DFT (r2SCAN) predicts that full-Heusler Co2MnSi has a cell volume per atom of 10.9 Å³ per atom. Measurements on it find a volume of 11.09 Å³/atom (diffraction).
r2SCAN+rVV10 gives LiZnSnSbO6 [R3] a cell volume per atom of 11.1 Å³ per atom.
hybrid DFT (HSE06) gives Cu2CdSnSe2S2 [C2] a cell volume per atom of 23.1 Å³ per atom.
r2SCAN+rVV10 predicts that Ba2Ac2GeSe2S [Pmma] has a cell volume per atom of 33.6 Å³ per atom.
DFT (r2SCAN) gives Ir2Al2Si [P-3m1] a cell volume per atom of 15.0 Å³ per atom.
DFT (r2SCAN) gives SmYGe2 [P21/m] a cell volume per atom of 23.4 Å³ per atom.
DFT (r2SCAN) predicts that Zr2Ti2N3 [Cmmm] has a cell volume per atom of 12.3 Å³ per atom.
optB86b-vdW predicts that PaTe3 [P21/m] has a cell volume per atom of 31.7 Å³ per atom.
DFT (PBEsol) gives NaHf2Ta2Al13Si [P4/nmm] a cell volume per atom of 16.7 Å³ per atom.
r2SCAN+rVV10 predicts that AcCuAs2 [P21/m] has a cell volume per atom of 22.4 Å³ per atom.
DFT (r2SCAN) predicts that K24Ir8O33 [Cmm2] has a cell volume per atom of 17.7 Å³ per atom.
r2SCAN+U gives La23GdCu7AuO48 [Cm] a cell volume per atom of 14.9 Å³ per atom.
r2SCAN+rVV10 predicts that FeW4(N2)2(N3)22Br [P1] has a cell volume per atom of 14.7 Å³ per atom.
r2SCAN+rVV10 predicts that silica [P3121] has a cell volume per atom of 12.3 Å³ per atom. Experimentally, SiO2 (P3121) has a volume of 12.54 Å³/atom (diffraction).
DFT (r2SCAN) predicts that Co3Ir2Pt [P3m1] has a cell volume per atom of 13.1 Å³ per atom.
DFT (r2SCAN) gives LaWO4 [Cmcm] (no spin) a cell volume per atom of 13.8 Å³ per atom.
HSEsol predicts that Ag15InAl16Se24S8 [P1] has a cell volume per atom of 23.3 Å³ per atom.
DFT (r2SCAN) predicts that CsCa3SiAs [P4/nmm] has a cell volume per atom of 33.1 Å³ per atom.
r2SCAN+rVV10 gives Y4TeS5 [C2] a cell volume per atom of 26.7 Å³ per atom.
DFT (r2SCAN) gives Sr7Ru12O36(O2)2 [P-1] a cell volume per atom of 14.0 Å³ per atom.
DFT (r2SCAN) gives RbSrAuTe [P4/mmm] a cell volume per atom of 39.3 Å³ per atom.
hybrid DFT (HSE06) gives Ba2Al2SnGeN6 [P21] a cell volume per atom of 14.6 Å³ per atom.
r2SCAN+rVV10 gives GaAlTe2 [R3m] a cell volume per atom of 30.8 Å³ per atom.
DFT (r2SCAN) gives Ir2AgSn [Fm-3m] a cell volume per atom of 16.1 Å³ per atom.